GeSiO4 (space group C2221) by optB88-vdW -> average volume per atom 13 Å³ per atom
Co3 Ge4 Ni1 (space group R3, no. 146), biaxial ε_∥ = +0.8%, (0001) plane by DFT-PBE (remark: doubtful: the k-mesh, or the interpolation on it, may be too coarse) -> average DOS within approximately ±0.2 eV of the Fermi level 0.438 states/eV per atom
Au1 In4 Pt1 (space group R-3m, no. 166), biaxial ε_∥ = +2.25%, (0001) plane by DFT-PBEsol -> lattice strain perpendicular to the (0001) planes -2.290 %
macedonite (lead(II) titanate) by GW (G₀W₀@PBE) -> theoretical minimum vertical band gap 3.798 eV
trigonal Te (space group P3121), at 1.5 GPa by r2SCAN+rVV10+SOC -> lowest zone-center optical phonon frequency (negative if imaginary) 88.05 cm-1
Au3 Li1 (space group I4/mmm, no. 139) by SevenNet-l3i5 (machine-learned potential) -> average volume per atom 17 Å³ per atom [lab value: Au3 Li1 (Pm-3m): volume 15.68 Å³/atom (diffraction)]
Co2 Ni1 Pd3 Si3 (space group Pm, no. 6) by SevenNet-l3i5 (machine-learned potential) -> ΔE_f -0.6 eV per atom
Al1 Co1 Ni1 (space group I4mm, no. 107) by DFT-PBE -> lattice parameter a 2.839 Å, c-axis lattice parameter 8.650 Å, density 6.887 g cm⁻³, mean NN distance 2.463 Å, minimum first-shell coordination distance d_min of Al 2.461 Å, distance from Al to its farthest first-shell neighbor 2.468 Å
Cd1 Mg1 O6 Sn2 (space group R3, no. 146), external pressure of 6 GPa by MACE-MPA-0 (machine-learned potential) -> average volume per atom 12 Å³ per atom
Cd2MgZnS4 (space group P2221) by PBE+D3(BJ) -> theoretical minimum vertical band gap 1.849 eV
Ba1 Ca1 Si4 (space group C2221, no. 20), biaxial ε_∥ = +1.5%, (010) plane by SevenNet-0 (machine-learned potential) -> average volume per atom 24 Å³ per atom
C1 Ru3 Zr1 (space group Pm-3m, no. 221), external pressure of 6 GPa by DFT-PBEsol (remark: without LO-TO splitting) -> top zone-centre optical mode 573 cm-1
Co2Ni (space group P4/nmm) by MACE-MPA-0 (machine-learned potential) (remark: without LO-TO splitting) -> top zone-centre optical mode 245 cm-1
Ag3 Au3 In2 Sn1 (space group P3m1, no. 156) by DFT-PBE -> lattice parameter a 4.675 Å, c-axis lattice parameter 11.09 Å, density 9.994 g cm⁻³, mean NN distance 2.767 Å
Ge1 Mn1 O4 Tl1 (space group Pnma, no. 62) by DFT-r2SCAN -> net magnetization 0.7 μB/atom
MgZnO2 (space group P3m1), -2.25% biaxial strain in the (0001) plane, other dimensions held by HSE06@PBE -> theoretical energy band gap 3.7 eV [lab value: Mg0.5Zn0.5O (alloy): band gap 4.5 eV (film, metastable solid solution)]
Ir1 Si4 Ta3 (space group Pm, no. 6) by DFT-PBE (remark: doubtful: it includes the strain energy of another functional's geometry) -> ΔE_f -0.3 eV per atom
N2 Ta1 Zr1 (space group P-6m2, no. 187) by DFT-PBE -> ΔE_f -1.4 eV per atom
Ge9 Si1 (space group R3m, no. 160), biaxial ε_∥ = +1.2%, (0001) plane by PET-OMAD-S (machine-learned potential) -> average volume per atom 23 Å³ per atom
rock-salt BaTe (space group Fm-3m) by DFT-PBE -> lattice parameter a 7.089 Å, density 4.940 g cm⁻³, mean NN distance 3.544 Å, minimum first-shell coordination distance d_min of Ba 3.544 Å, distance from Ba to its farthest first-shell neighbor 3.544 Å [lab value: a = 6.99 Å (powder, X-ray diffraction), density 5.13 g/cm³ (298 K)]
SbFeO3 (space group R3m), +1.5% uniaxial strain along [1-100] by LAK -> average DOS within approximately ±0.2 eV of the Fermi level 0.114 states/eV per atom, electron spin polarization in an energy window around E_F -16.53 %, maximum site-projected spin moment 4.216 μ_B
Ni1 W1 (space group P4/mmm, no. 123), biaxial ε_∥ = -0.8%, (001) plane by DFT-PBEsol -> lowest zone-center optical phonon frequency (negative if imaginary) 175.0 cm-1
Ni1 Sc1 (space group Pm-3m, no. 221), at the lattice parameters of NiTi by DFT-r2SCAN -> theoretical energy band gap 0.0 eV
Fe17 Tb1 Tm1 (space group R3m, no. 160) by DFT-PBE -> lattice parameter a 8.412 Å, c-axis lattice parameter 12.38 Å
C1 Ga1 Ge1 Ta1 (space group P3m1, no. 156), biaxial ε_∥ = +1%, (0001) plane by DFT-PBE -> average volume per atom 18 Å³ per atom
IrPt (space group C2/m), at 2 GPa by DFT-PBE -> lattice parameter a 9.142 Å, unit-cell edge length b 2.776 Å, c-axis lattice parameter 4.788 Å, density 21.50 g cm⁻³, mean NN distance 2.703 Å, minimum first-shell coordination distance d_min of Pt 2.722 Å
PbRuO3S (space group Amm2) by SevenNet-l3i5 (machine-learned potential) -> ΔE_f -0.6 eV per atom
Pt1 S1 Se3 V1 (space group P3m1, no. 156), strained +1.5% in shear between [1-100] and [0001] by PBE+D3(BJ) -> net magnetization 0.2 μB/atom
N5 Nb1 Ti3 Zr1 (space group I4mm, no. 107), biaxial ε_∥ = +1.5%, (001) plane by PW91 -> average DOS within approximately ±0.2 eV of the Fermi level 0.446 states/eV per atom
Bi1 Si3 (space group Im-3m, no. 229), biaxial ε_∥ = +1%, (001) plane by WC -> theoretical energy band gap 0.0 eV
Ge2 La1 Na1 O6 (space group I-42m, no. 121), at the lattice parameters of NaLaSn2O6 by DFT-r2SCAN -> effective mass of electrons 0.40 m₀
Ta2O5 (ditantalum pentoxide) (space group Pbam, no. 55) by MACE-MPA-0+D3(BJ) (machine-learned potential) (remark: doubtful: it relaxed to a cell whose proportions differ from the given one's by over 8%) -> average volume per atom 17 Å³ per atom [lab value: Ta2O5 (Pmmm): volume 12.73 Å³/atom (diffraction)]